## antifluorite Na2Te
r2SCAN+rVV10 results
volume: 31.6 Å3/atom
experiment: volume 32.60 Å³/atom (diffraction)

## La2MnPtO6 (space group R-3)
r2SCAN results
density ρ: 8.16 g/cm^3
cohesive energy (E_coh): 5.92 eV atom⁻¹